{"formula": "rhombohedral PuHIBr", "sg": "R3m, #160", "xc": "hybrid DFT (HSE06)", "calculated electronic band gap [eV]": 2.83}
{"formula": "tetragonal Bi₃YLa₂", "sg": "I4/mmm, #139", "xc": "hybrid DFT (HSE06)", "calculated electronic band gap [eV]": 0.00}
{"formula": "rhombohedral UTl₂CsCl₆", "sg": "R3, #146", "xc": "hybrid DFT (HSE06)", "calculated electronic band gap [eV]": 2.85}
{"formula": "triclinic Y₁₁La₅O₂₄", "sg": "P1, #1", "xc": "hybrid DFT (HSE06)", "calculated electronic band gap [eV]": 5.09}
{"formula": "orthorhombic Pb₄SrS₅", "sg": "Immm, #71", "xc": "r2SCAN+rVV10", "calculated electronic band gap [eV]": 1.21}
{"formula": "trigonal CaMnS₂O₈", "sg": "P3̄m1, #164", "xc": "hybrid DFT (HSE06)", "calculated electronic band gap [eV]": 6.15}
{"formula": "trigonal PuLi₂I₆", "sg": "P3̄1m, #162", "xc": "hybrid DFT (HSE06)", "calculated electronic band gap [eV]": 1.37}
{"formula": "Tl", "sg": "Im-3m", "xc": "DFT (r2SCAN)", "calculated electronic band gap [eV]": 0.00, "lab value": "Tl (P63/mmc): band gap = 0 eV (a metal, no gap)"}
{"formula": "Ni3ZnSi2", "sg": "P6/mmm", "xc": "hybrid DFT (HSE06)", "calculated electronic band gap [eV]": 0.00}
{"formula": "cubic FeCeSrBaO₆", "sg": "F4̄3m, #216", "xc": "r2SCAN+U", "calculated electronic band gap [eV]": 0.00}
{"formula": "SbH2Cl6", "sg": "C2/c", "xc": "hybrid DFT (HSE06)", "calculated electronic band gap [eV]": 0.90}
{"formula": "orthorhombic Pu₂O₉P₂", "sg": "Cmce, #64", "xc": "hybrid DFT (HSE06)", "calculated electronic band gap [eV]": 3.09}
{"formula": "Na5TlSe4", "sg": "P21/m", "xc": "r2SCAN+rVV10", "calculated electronic band gap [eV]": 1.33}
{"formula": "orthorhombic Al₄CaS₇", "sg": "Pmn2₁, #31", "xc": "hybrid DFT (HSE06)", "calculated electronic band gap [eV]": 4.35}
{"formula": "monoclinic ScLaGe₂O₇", "sg": "C2, #5", "xc": "GW (G₀W₀@r2SCAN)", "calculated electronic band gap [eV]": 6.52}
{"formula": "triclinic C₁₈H₅F₅", "sg": "P1̄, #2", "xc": "hybrid DFT (HSE06)", "calculated electronic band gap [eV]": 2.88}
{"formula": "monoclinic ordered Cs₀.₅K₁.₅CuP", "sg": "Pm, #6", "xc": "r2SCAN+rVV10", "calculated electronic band gap [eV]": 1.11}
{"formula": "LiUTiS4", "sg": "Imma", "xc": "hybrid DFT (HSE06)", "calculated electronic band gap [eV]": 1.41}
{"formula": "monoclinic HfTh₂Sr₃P₆", "sg": "C2/m, #12", "xc": "hybrid DFT (HSE06)", "calculated electronic band gap [eV]": 0.53}
{"formula": "Na2BaOTe", "sg": "P4/mmm", "xc": "hybrid DFT (HSE06)", "calculated electronic band gap [eV]": 2.51}
{"formula": "triclinic N₂AsF₅", "sg": "P1, #1", "xc": "hybrid DFT (HSE06)", "calculated electronic band gap [eV]": 7.93}
{"formula": "rhombohedral RhLiRb₂F₆", "sg": "R3̄m, #166", "xc": "hybrid DFT (HSE06)", "calculated electronic band gap [eV]": 4.49}
{"formula": "triclinic GaInS₃", "sg": "P1, #1", "xc": "hybrid DFT (HSE06)", "calculated electronic band gap [eV]": 1.63, "lab value": "GaInS3 (P61): band gap = 2.73 eV (imaging spectroscopic ellipsometry)"}
{"formula": "hexagonal Cu₂BiTe₂", "sg": "P6₃/mmc, #194", "xc": "hybrid DFT (HSE06)", "calculated electronic band gap [eV]": 0.00}